First-principles data

Task: estimate the PBE result for orthorhombic TaVS5 (space group Cmmm).
Answer: electronic density of states near the Fermi level (within about 0.4 eV) 0.605 states/eV per atom

Q: What does PBEsol give for tetragonal Zn2SeTe (space group P-4m2)?
A: The volume per atom is 25.0 Å3/atom.

Task: estimate the PET-OMat-S (machine-learned potential) result for tetragonal HfTi4N5 (space group I4/m) (uniaxially strained by -0.8% along [100]).
Answer: strain energy per atom 0.852 meV/atom and uniaxial stress σ (positive in tension) -3.397 GPa

As measured, W2B (I4/mcm) has a density of 17.09 g/cm³ and a = 5.564, c = 4.74 Å (γ, tetragonal).
Task: estimate the r²SCAN result for tetragonal W2B (space group I4/mcm).
Answer: D_calc 17.03 g/cm3, average nearest-neighbor distance 2.384 Å, unit cell dimension a 5.566 Å, unit cell dimension c 4.764 Å and average of the 15 shortest interatomic distances from the W site 2.764 Å

Q: What does HSE06@PBE give for antifluorite Rb2S (space group Fm-3m)?
A: The calculated smallest direct gap is 3.248 eV.

Task: estimate the PBE result for orthorhombic TaSbO5 (space group Amm2).
Answer: hole effective mass (harmonic mean over directions) 2.209 mₑ

Task: estimate the PBE+rVV10L result for Cd2SSe (space group P-4m2) (-3.6% biaxial strain in the (001) plane).
Answer: calculated smallest direct gap 0.582 eV

Q: What does PBE give for a sheet of InTe (on the lattice of InSe) (remark: without LO-TO splitting)?
A: The highest Γ-point phonon frequency is 212 cm-1.

In experiments on SiC (F-43m), the electron mass is 0.31 m_e (zincblende).
Q: What does LDA give for 3C-SiC (space group F-43m)?
A: The conduction-band effective mass is 0.29 mₑ.

In the lab, ZnS (F-43m) shows a density of 4.09 g/cm³ (sphalerite) and a = 5.4 Å (sphalerite).
Task: estimate the PBE result for zinc-blende ZnS (space group F-43m).
Answer: D_calc 4.004 g/cm3, average nearest-neighbor distance 2.359 Å, unit cell dimension a 5.447 Å and average of the 4 shortest interatomic distances from the Zn site 2.359 Å

Task: estimate the rSCAN result for a freestanding sheet of SnGeS2Se2 (remark: doubtful).
Answer: CBM depth below vacuum 5.85 eV

Experimentally, LiNbO3 (R3c) has an optical gap of 3.8 eV (single crystal, onset of fundamental absorption, approximate).
Q: What does PBEsol give for cubic perovskite LiNbO3?
A: The calculated band gap is 1.65 eV.

Task: estimate the PBEsol result for trigonal HgZn3S2Te2 (space group P3m1) (biaxially strained by -1% in the (0001) plane).
Answer: volume per atom 24.6 Å3/atom

Q: What does PBE give for hexagonal TiSnS2Se2 (space group P-6m2) (pressure: 6 GPa)?
A: The electronic DOS g(EF) is 0.365 states/eV per atom.

Q: What does MACE-MPA-0+D3(BJ) (machine-learned potential) give for hexagonal MgSc2SiO6 (space group P-6m2)?
A: The enthalpy of formation is -3.14 eV atom⁻¹.

Q: What does PBE give for rock-salt PbTe ((110)-plane biaxial strain: -1.5%, cell clamped out of plane)?
A: The strain energy per atom is 4.849 meV/atom and the ⟨σ∥⟩ (tension positive) is -1.505 GPa.

Experiment gives NaV2O5 (Pmmn) at ambient pressure a volume of 12.12 Å³/atom (diffraction).
Q: What does PET-OMat-S (machine-learned potential) give for NaV2O5 (space group Pmmn) (at 6 GPa)?
A: The volume per atom is 11.1 Å3/atom.

Task: estimate the SevenNet-l3i5 (machine-learned potential) result for trigonal Ti4Al2CN (space group P-3m1).
Answer: volume per atom 13.7 Å3/atom

Task: estimate the LDA result for Na2TaNbO6 (space group R3).
Answer: conduction-band effective mass 0.72 mₑ

Task: estimate the vdW-DF result for orthorhombic CaPbSn2O6 (space group Amm2).
Answer: conduction-band effective mass 0.22 mₑ

Q: What does PBE give for rhombohedral BaZrO2 (space group R3m) (-3% uniaxial deformation along [0001], cell otherwise fixed)?
A: The average Fermi velocity is 1.861 10⁵ m/s, the strain energy per atom is 5.868 meV/atom and the uniaxial stress σ (positive in tension) is -2.770 GPa.

Task: estimate the PET-OMat-S (machine-learned potential) result for CoRuGeSi (space group P4mm) (remark: without LO-TO splitting).
Answer: highest Γ-point phonon frequency 305 cm-1

Q: What does SevenNet-0 (machine-learned potential) give for orthorhombic RuVO4 (space group Cmmm) (biaxially strained by +1% in the (001) plane) (remark: doubtful: it relaxed to a cell whose proportions differ from the given one's by over 8%)?
A: The strain energy per atom is 1.290 meV/atom and the ⟨σ∥⟩ (tension positive) is 1.963 GPa.

Q: What does PBEsol give for monoclinic SnSi2O6 (space group C2) (remark: doubtful)?
A: The hole effective mass (harmonic mean over directions) is 3.040 mₑ.

Task: estimate the vdW-DF-C09 result for trigonal Ag2CuSn (space group P3m1) (pressure: 5 GPa).
Answer: volume per atom 16.9 Å3/atom

Q: What does PBEsol give for monoclinic Ta2WC3 (space group C2/m) (pressure: 10 GPa)?
A: The maximum first-shell W–neighbour separation r_max is 2.175 Å and the dilatation ΔV/V is -2.617 %.

Task: estimate the PBE result for tetragonal PdFeZn2 (space group P4/mmm).
Answer: lowest optical phonon frequency at Γ (imaginary shown as negative) 114.3 cm-1

Q: What does r²SCAN give for monoclinic SnSiGe2 (space group Cm)?
A: The unit cell dimension a is 13.62 Å, the cell parameter along the b axis is 4.115 Å, the unit cell dimension c is 7.151 Å, the D_calc is 4.910 g/cm3, the average nearest-neighbor distance is 2.460 Å and the conventional unit cell angle β is 99.87 °.

In experiments on unstrained BaTiO3 (P4mm), the electron mass is 6.5 m_e.
Q: What does PBEsol give for cubic BaTiO3 (biaxially strained by -1.5% in the (001) plane)?
A: The conduction-band effective mass is 0.56 mₑ.

Task: estimate the LDA result for NbMoSe2Te2 (space group P-6m2).
Answer: electronic density of states near the Fermi level (within about 0.2 eV) 0.805 states/eV per atom

Q: What does CHGNet 0.3.0 (machine-learned potential) give for cubic TiRuAl2 (space group Fm-3m) (pressure: 4.5 GPa)?
A: The volume per atom is 14.1 Å3/atom.

Task: estimate the PBEsol result for monoclinic Ba2SbVO6 (space group Pm) (remark: doubtful: the k-mesh, or the interpolation on it, may be too coarse).
Answer: net magnetic moment μ 0.07 μ_B/atom